[PBEsol] AlNb2C MAX phase: lattice constant a = 3.092 Å, lattice constant c = 13.846 Å; vs measured: a = 3.107, c = 13.888 Å (polycrystal, aluminium-poor samples)
[PBE+D3] CdDyCsSe3 (Cmcm, No. 63): lattice constant a = 4.226 Å, lattice constant b = 15.869 Å, lattice constant c = 11.015 Å; vs measured: a = 4.242, b = 15.827, c = 11.083 Å (153 K, diffraction, on the paper's own axes)
[rev-vdW-DF2] zabuyelite (Li2CO3) (C2/c): lattice constant a = 8.378 Å, lattice constant b = 5.001 Å, lattice constant c = 6.164 Å, cell angle β = 114.56 degrees; vs measured: a = 8.361, b = 4.977, c = 6.196 Å (298 K, neutron powder diffraction, on the paper's own axes)
[PBEsol] ErCl3 (C2/m, No. 12): lattice constant a = 6.778 Å, lattice constant c = 6.765 Å, cell angle β = 108.81 degrees
[PBE0] tetragonal Mo5Si3: lattice constant a = 9.597 Å, lattice constant c = 4.872 Å; vs measured: a = 9.643, c = 4.91 Å (D8m)
[rev-vdW-DF2] α-Zn3P2 (P42/nmc, No. 137): lattice constant a = 8.082 Å, lattice constant c = 11.369 Å; vs measured: a = 8.11, c = 11.47 Å (Zn3P2 type)
[SCAN] type-I clathrate K4Si23: lattice constant a = 10.252 Å; vs measured: a = 10.3 Å (diffraction)
[vdW-DF2] chromite (Cr2FeO4): lattice constant a = 8.546 Å; vs measured: a = 8.377 Å (cubic, XRD database card)
[vdW-DF3-opt2] WNiO4 (P2/c, No. 13): lattice constant a = 4.548 Å, lattice constant b = 5.657 Å, lattice constant c = 4.920 Å, cell angle β = 89.88 degrees; vs measured: a = 4.599, c = 4.907 Å (monoclinic wolframite, diffraction, on the paper's own axes)
[BEEF-vdW] tetradymite-type Sb2Te2Se (R-3m): lattice constant a = 4.281 Å, lattice constant c = 31.862 Å; vs measured: a = 4.178, c = 29.896 Å (rhombohedral tetradymite, 300 K, hexagonal setting, powder XRD)
[PBE] UO (Fm-3m, No. 225): lattice constant a = 4.865 Å; vs measured: a = 4.92 Å (NaCl type, 298 K)
[optB86b-vdW] SnTiRh2 (I4/mmm, No. 139): lattice constant a = 4.114 Å, lattice constant c = 7.338 Å
[optB88-vdW] BiTeCl (P63mc, No. 186): lattice constant a = 4.294 Å, lattice constant c = 12.610 Å; vs measured: a = 4.245, c = 12.399 Å (hexagonal layered low-pressure phase, single crystal, single-crystal XRD)
[r²SCANh] HgTlCl3 (Pnma, No. 62): lattice constant a = 9.287 Å, lattice constant b = 4.385 Å, lattice constant c = 14.063 Å; vs measured: a = 9.16, b = 4.355, c = 14.04 Å (powder X-ray diffraction, on the paper's own axes)
[HSE06+D3] Li2B4O7 (I41cd, No. 110): lattice constant a = 9.383 Å, lattice constant c = 10.305 Å; vs measured: a = 9.479, c = 10.29 Å (tetragonal, single crystal)
[rVV10] KBH4 (P42/nmc): lattice constant a = 4.630 Å, lattice constant c = 6.497 Å; vs measured: a = 4.684, c = 6.571 Å (low-temperature tetragonal, below 197 K)